Computed values

Calculations on a two-dimensional crystal of I2 Mn1 (uniaxial strain of +2% parallel to the shortest primitive vector) with DFT-PBEsol (remark: doubtful) yield a hole conductivity effective mass (directional harmonic mean) of 0.605 m0.

Calculations on ordered SrHf0.5Ti0.5O3 (P4/mbm, #127) with SevenNet-0 (machine-learned potential) yield a maximum phonon frequency at Γ (simulation cell) of 798.8 1/cm and an energy relative to the ordered I4/m structure of -2.293 meV per atom.

Calculations on ordered W0.5Mo0.5S2 (P-6m2, #187) (+2% equibiaxial strain in (0001)) with PBE+D3(BJ) yield a lowest optical phonon frequency at Γ (imaginary shown as negative) of 31.51 1/cm.

With PET-OMat-S+D3(BJ) (machine-learned potential), we obtain for Cd4 S6 Sn1 (Cc, #9) an atomic volume of 24 Å³/atom.

With PET-MAD-S 1.6 (machine-learned potential), we obtain for rock-salt SnP (Fm-3m, #225) an atomic volume of 21 Å³/atom.

Calculations on cubic RbPbI3 with DFT-r2SCAN (remark: without LO-TO splitting) yield a maximum zone-center phonon frequency (no LO-TO splitting) of 68 1/cm.

With PBE+D3(BJ), we obtain for Br1 P1 W1 (P-6m2, #187) a ΔH_f of 0.1 eV/atom.

With DFT-PBEsol, we obtain for As1 In3 N1 P1 (Cm, #8) an atomic volume of 23 Å³/atom.

Calculations on ordered Zr0.5Ti0.5O2 (R-3m, #166) (at 6 GPa) with DFT-PBEsol yield a ΔV/V_0 of -2.182 %.

Calculations on Mn3Co6Ga2Sn (P-3m1) (-3.6% uniaxial strain along [0001], other dimensions held) with DFT-PBEsol yield a total magnetic moment per atom of 1.1 Bohr magnetons per atom.

With DFT-r2SCAN, we obtain for Co4 Sc1 Si1 (P-6m2, #187) (+2.4% equibiaxial strain in (0001)) a N(E) within ~0.2 eV of E_F of 0.656 states/eV per atom, a spin polarization P close to the Fermi level of -41.32 % and a maximum site-projected spin moment of 1.849 Bohr magnetons.

With r²SCAN+D3(BJ), we obtain for InGa3S4 (P3m1) a calculated band-gap energy of 1.6 eV.

When MgS (Fm-3m) at ambient pressure is measured, the volume is 17.61 Å³/atom (diffraction). With r²SCAN+D3(BJ)-ATM, we obtain for B1 MgS (at 10 GPa) an atomic volume of 16 Å³/atom.

With DFT-PBE, we obtain for Co3 Mn2 Pt3 (P-4m2, #115) (remark: doubtful) a total magnetic moment per atom of 1.5 Bohr magnetons per atom.

Calculations on ordered Hf0.5Zr0.5Se2 (P-4m2, #115) (at 2 GPa) with DFT-PBEsol (remark: without LO-TO splitting) yield a maximum zone-center phonon frequency (no LO-TO splitting) of 237 1/cm.

Calculations on C1 Li1 Ni3 (Pm-3m, #221) with DFT-PBE yield a polycrystalline shear wave velocity of 2.883 km/s and a θ_D from the mean sound velocity of 439.7 K.